DFT results

formula & space group & system & method & result & expt. \\
\hline
Na4Se5S & Cm & - & DFT (r2SCAN) & mean distance from S to its nearest neighbour 2.258 Å; mean distance from Se to its nearest neighbour 2.340 Å & - \\
ferroelectric LiTaO3 & R3c & - & MACE-MPA-0 (machine-learned potential) & formation energy -2.88 eV/atom & formation enthalpy -1416 kJ/mol (rhombohedral, powder, 298 K, oxide melt solution calorimetry with thermochemical cycle) \\
Bi1 S3 Sb1 & P2$_1$/m & free-standing 2D crystal, 1 layer & DFT (r2SCAN) & electron affinity 5.05 eV & - \\
PbSiCTe & - & neutral Pb vacancy in a sheet, 36-atom cell, from the pure elements & MACE-MPA-0 (machine-learned potential) & formation energy 2.14 eV & - \\